First-principles data

Sr3Y4O9 in R3
functional: evGW0@PBEsol
theoretical band gap: 5.21 eV

V2Se5 in C2/c
functional: PBEsol
theoretical band gap: 0.00 eV

CaPtPb2O6 in Cmmm, +3% [100] uniaxial strain
functional: PBEsol
theoretical band gap: 0.00 eV

NbCu in P4/mmm, keeping the NbPt lattice
functional: vdW-DF3-opt2
theoretical band gap: 0.00 eV

Cs3Au2Br in P4/mmm
functional: DD-RSH-CAM
theoretical band gap: 2.58 eV

Mg2Au3Zn3 in Amm2, keeping the Mg2Ir3Zn3 lattice
functional: r2SCAN
theoretical band gap: 0.00 eV

InGa2N2As in Imm2
functional: r²SCAN+D4
theoretical band gap: 0.00 eV

La4Se3O4 in Amm2, -2.4% biaxial strain in the (010) plane
functional: HISS
theoretical band gap: 2.11 eV
lab value: unstrained La4Se3O4 (Amm2): band gap 1.9 eV (powder, diffuse reflectance)